Calculated properties

Calculations on defect chalcopyrite CdIn2Te4 in I-4 with DFT (PBEsol) yield a Voigt–Reuss–Hill shear modulus of 14.32 GPa, a modulus of elasticity (Hill average) of 36.30 GPa, a c11 of 36.84 GPa, a c12 of 18.90 GPa and a c13 of 21.02 GPa.
As measured, HAlO2 (Pmn21) has a shear modulus of 145.2 GPa (single crystal, Brillouin scattering). Calculations on HAlO2 in Pnnm with PBE+D3(BJ) yield a Voigt–Reuss–Hill shear modulus of 161.2 GPa, a modulus of elasticity (Hill average) of 387.6 GPa and an energy per atom referenced to the Pnma structure of 27.40 meV atom⁻¹.
With Tersoff (force field), we obtain for Ge5Si7 in P3m1 a Voigt–Reuss–Hill shear modulus of 55.02 GPa, a modulus of elasticity (Hill average) of 136.6 GPa, a c11 of 167.0 GPa, a c12 of 55.62 GPa, a c13 of 42.00 GPa and a c33 of 178.7 GPa.
In experiments on TaC (Fm-3m), the shear modulus is 216 GPa (room-temperature experiment of Brown et al. 1966) and the Young's modulus is 550 GPa. With PET-OMat-S (machine-learned potential), we obtain for tantalum carbide (TaC) in P6_3/mmc (started as NiAs type) a Voigt–Reuss–Hill shear modulus of 141.9 GPa, a modulus of elasticity (Hill average) of 364.1 GPa and a relative energy (rocksalt phase = 0) of 342.5 meV atom⁻¹.
Calculations on InAlSb2 in R3m (on the lattice of InGaSb2) with PET-OMat-S (machine-learned potential) yield a Voigt–Reuss–Hill shear modulus of 21.57 GPa, a modulus of elasticity (Hill average) of 55.41 GPa, a c11 of 76.23 GPa, a c12 of 29.17 GPa, a c13 of 23.52 GPa and a c33 of 80.98 GPa.
With MACE-MPA-0 (machine-learned potential), we obtain for In2AlGaSe6 in P1 a Voigt–Reuss–Hill shear modulus of 14.52 GPa, a modulus of elasticity (Hill average) of 36.09 GPa, a Voigt-Reuss-Hill Poisson ratio ν_VRH of 0.243, an isotropic aggregate VP of 3.050 km s⁻¹, a polycrystalline transverse sound velocity of 1.778 km s⁻¹ and a θD from elastic constants of 191.3 K.
With DFT (PBE), we obtain for In5ScN6 in Pmm2 a Voigt–Reuss–Hill shear modulus of 49.32 GPa, a modulus of elasticity (Hill average) of 130.7 GPa, a Voigt-Reuss-Hill Poisson ratio ν_VRH of 0.325, an isotropic aggregate VP of 5.561 km s⁻¹ and a polycrystalline transverse sound velocity of 2.831 km s⁻¹.
With DFT (PBEsol), we obtain for Sc2YAlN4 in P4/mmm a Voigt–Reuss–Hill shear modulus of 144.3 GPa, a modulus of elasticity (Hill average) of 346.6 GPa, a c11 of 377.7 GPa, a c12 of 73.36 GPa, a c13 of 110.0 GPa and a c33 of 399.3 GPa.
With DFT (PBEsol), we obtain for Ga2PAs in P3m1 a Voigt–Reuss–Hill shear modulus of 47.27 GPa, a modulus of elasticity (Hill average) of 117.7 GPa, a c11 of 146.4 GPa, a c12 of 48.98 GPa and a c13 of 32.41 GPa.
Calculations on AlGa2N3 in P3m1 with PET-OMat-S (machine-learned potential) yield a Voigt–Reuss–Hill shear modulus of 115.0 GPa, a modulus of elasticity (Hill average) of 282.9 GPa, a c11 of 342.3 GPa, a c12 of 105.4 GPa, a c13 of 79.50 GPa and a c33 of 360.5 GPa.
Experimentally, unstrained ZrN (cubic rocksalt, Fm-3m) has a shear modulus of 157 GPa. Experimentally, unstrained ZrN (fcc, Fm-3m) has a Young's modulus of 510 GPa. Calculations on zirconium nitride (ZrN) in Fm-3m (on the lattice of TiN) with PET-OMat-S (machine-learned potential) yield a Voigt–Reuss–Hill shear modulus of 168.6 GPa, a modulus of elasticity (Hill average) of 464.8 GPa, a c11 of 1363 GPa, a c12 of 275.1 GPa and a c44 of 55.37 GPa.
Calculations on InAl5N3P3 in P3m1 with PET-OMAD-S (machine-learned potential) yield a Voigt–Reuss–Hill shear modulus of 45.03 GPa, a modulus of elasticity (Hill average) of 118.6 GPa, a c11 of 157.9 GPa, a c12 of 69.16 GPa, a c13 of 75.27 GPa and a c33 of 234.5 GPa.
With MACE-MPA-0 (machine-learned potential), we obtain for LaScTa2Se8 in Cm a Voigt–Reuss–Hill shear modulus of 15.21 GPa, a modulus of elasticity (Hill average) of 39.80 GPa, a Voigt-Reuss-Hill Poisson ratio ν_VRH of 0.309, an isotropic aggregate VP of 3.074 km s⁻¹, a polycrystalline transverse sound velocity of 1.617 km s⁻¹ and a θD from elastic constants of 177.2 K.
Calculations on Ge2SSe in R-3m with r2SCAN+rVV10 yield a Voigt–Reuss–Hill shear modulus of 52.10 GPa, a modulus of elasticity (Hill average) of 124.5 GPa, a c11 of 133.0 GPa, a c12 of 27.38 GPa, a c13 of 43.87 GPa and a c33 of 114.9 GPa.
Calculations on FeCo9 in P-6m2 with SevenNet-0 (machine-learned potential) yield a Voigt–Reuss–Hill shear modulus of 70.22 GPa, a modulus of elasticity (Hill average) of 174.1 GPa, a c11 of 191.8 GPa, a c12 of 85.00 GPa, a c13 of 37.14 GPa and a c33 of 305.1 GPa.
Calculations on Sc3BSn in Pm-3m with DFT (PBEsol) yield a Voigt–Reuss–Hill shear modulus of 73.32 GPa, a modulus of elasticity (Hill average) of 172.5 GPa, a c11 of 208.9 GPa, a c12 of 28.83 GPa, a c44 of 63.90 GPa and a Voigt-Reuss-Hill Poisson ratio ν_VRH of 0.176.
As measured, Y2Si2O7 (C2/m) has a shear modulus of 65 GPa, a Young's modulus of 188 GPa (beta (type C), ceramic, 300 K, nanoindentation) and a Poisson's ratio of 0.32. With MACE-MPA-0 (machine-learned potential), we obtain for thortveitite-type yttrium disilicate a Voigt–Reuss–Hill shear modulus of 57.62 GPa, a modulus of elasticity (Hill average) of 151.0 GPa, an energy per atom referenced to the P21/m structure of -12.71 meV atom⁻¹, a Voigt-Reuss-Hill Poisson ratio ν_VRH of 0.310, an isotropic aggregate VP of 7.348 km s⁻¹ and a polycrystalline transverse sound velocity of 3.853 km s⁻¹.
In the lab, Rh (Fm-3m) shows a shear modulus of 149 GPa, a Young's modulus of 386 GPa (293 K, 99% purity), a C11 of 413 GPa (single crystal), a C12 of 193.5 GPa (single crystal, 300 K) and a C44 of 184.1 GPa (single crystal, 300 K). With SevenNet-0 (machine-learned potential), we obtain for rhodium (Rh) a Voigt–Reuss–Hill shear modulus of 62.70 GPa, a modulus of elasticity (Hill average) of 173.8 GPa, a c11 of 300.7 GPa, a c12 of 228.9 GPa and a c44 of 91.03 GPa.
Calculations on HfTi3CN in Amm2 with PET-OMAD-S (machine-learned potential) yield a Voigt–Reuss–Hill shear modulus of 124.3 GPa, a modulus of elasticity (Hill average) of 304.1 GPa, a Voigt-Reuss-Hill Poisson ratio ν_VRH of 0.223, an isotropic aggregate VP of 6.914 km s⁻¹, a polycrystalline transverse sound velocity of 4.126 km s⁻¹ and a θD from elastic constants of 575.4 K.
Calculations on SrCaO2 in Pnma with MACE-MPA-0 (machine-learned potential) yield a Voigt–Reuss–Hill shear modulus of 40.17 GPa, a modulus of elasticity (Hill average) of 103.9 GPa, an energy per atom referenced to the P-6m2 structure of -24.54 meV atom⁻¹, a Voigt-Reuss-Hill Poisson ratio ν_VRH of 0.293, an isotropic aggregate VP of 5.805 km s⁻¹ and a polycrystalline transverse sound velocity of 3.139 km s⁻¹.
Calculations on zinc-blende aluminum phosphide with GFN1-xTB (tight binding) yield a Voigt–Reuss–Hill shear modulus of 38.02 GPa, a modulus of elasticity (Hill average) of 96.62 GPa, a c11 of 103.5 GPa, a c12 of 53.51 GPa, a c44 of 50.39 GPa and a Voigt-Reuss-Hill Poisson ratio ν_VRH of 0.271.
Measurements on HgSe (F-43m) find a shear modulus of 14.8 GPa (isotropic average of measured elastic constants). With Stillinger-Weber (force field), we obtain for wurtzite HgSe in P63mc a Voigt–Reuss–Hill shear modulus of 18.83 GPa, a modulus of elasticity (Hill average) of 50.37 GPa, a c11 of 78.13 GPa, a c12 of 40.25 GPa, a c13 of 36.44 GPa and a c33 of 81.95 GPa.
With MACE-MPA-0 (machine-learned potential), we obtain for CoCu3Al8 in C2 a Voigt–Reuss–Hill shear modulus of 39.93 GPa, a modulus of elasticity (Hill average) of 106.9 GPa, a Voigt-Reuss-Hill Poisson ratio ν_VRH of 0.339, an isotropic aggregate VP of 6.087 km s⁻¹, a polycrystalline transverse sound velocity of 3.005 km s⁻¹ and a θD from elastic constants of 411.3 K.
Calculations on Ga2AlN2Sb in P3m1 with MACE-MPA-0 (machine-learned potential) yield a Voigt–Reuss–Hill shear modulus of 28.92 GPa, a modulus of elasticity (Hill average) of 75.71 GPa, a c11 of 163.5 GPa, a c12 of 75.78 GPa, a c13 of 7.18 GPa and a c33 of 116.8 GPa.
Experimentally, TaN (hexagonal) has a Young's modulus of 590 GPa. With CHGNet 0.3.0 (machine-learned potential), we obtain for δ-TaN in Fm-3m a Voigt–Reuss–Hill shear modulus of 10.13 GPa, a modulus of elasticity (Hill average) of 30.06 GPa, a c11 of 339.9 GPa, a c12 of 272.7 GPa, a c44 of 3.15 GPa and a Voigt-Reuss-Hill Poisson ratio ν_VRH of 0.483.
With PET-MAD-S 1.6 (machine-learned potential), we obtain for InTl3C3 in P-6m2 a Voigt–Reuss–Hill shear modulus of 27.32 GPa, a modulus of elasticity (Hill average) of 72.33 GPa, a c11 of 133.0 GPa, a c12 of 55.56 GPa, a c13 of 31.86 GPa and a c33 of 116.2 GPa.
With MACE-MPA-0 (machine-learned potential), we obtain for Ba2NdPaO6 in Fm-3m a Voigt–Reuss–Hill shear modulus of 49.06 GPa, a modulus of elasticity (Hill average) of 128.7 GPa, a c11 of 213.9 GPa, a c12 of 64.05 GPa, a c44 of 36.72 GPa and a Voigt-Reuss-Hill Poisson ratio ν_VRH of 0.312.
Experiment gives V (Im-3m) a shear modulus of 46.7 GPa (A2), a Young's modulus of 127.6 GPa (A2), a C11 of 232.4 GPa (0 K, adiabatic), a C12 of 120.17 GPa (single crystal, 300 K, adiabatic) and a C44 of 42.6 GPa (bcc, 298 K). With MACE-MPA-0 (machine-learned potential), we obtain for V in Im-3m a Voigt–Reuss–Hill shear modulus of 20.27 GPa, a modulus of elasticity (Hill average) of 58.67 GPa, a c11 of 270.5 GPa, a c12 of 142.4 GPa and a c44 of 6.92 GPa.
Calculations on rock-salt yttrium bismuthide with MACE-MPA-0 (machine-learned potential) yield a Voigt–Reuss–Hill shear modulus of 30.46 GPa, a modulus of elasticity (Hill average) of 76.38 GPa, a c11 of 121.0 GPa, a c12 of 17.03 GPa, a c44 of 20.98 GPa and a Voigt-Reuss-Hill Poisson ratio ν_VRH of 0.254.
With PET-OMAD-S+D3(BJ) (machine-learned potential), we obtain for In2TeSe in R3m a Voigt–Reuss–Hill shear modulus of 15.59 GPa, a modulus of elasticity (Hill average) of 40.34 GPa, a c11 of 61.29 GPa, a c12 of 23.13 GPa, a c13 of 17.89 GPa and a c33 of 54.73 GPa.
Calculations on TiMoN2 in P3m1 with PET-MAD-S 1.6 (machine-learned potential) yield a Voigt–Reuss–Hill shear modulus of 174.4 GPa, a modulus of elasticity (Hill average) of 435.0 GPa, a highest zone-center phonon frequency of the computed cell of 567.0 cm-1 and an energy relative to the P-6m2 ordering with 12% unlike pairs of 1.265 meV atom⁻¹.
Calculations on zinc-blende BeSe in F-43m with GFN1-xTB (tight binding) yield a Voigt–Reuss–Hill shear modulus of 69.38 GPa, a modulus of elasticity (Hill average) of 164.7 GPa, a c11 of 153.0 GPa, a c12 of 55.19 GPa, a c44 of 87.70 GPa and a Voigt-Reuss-Hill Poisson ratio ν_VRH of 0.187.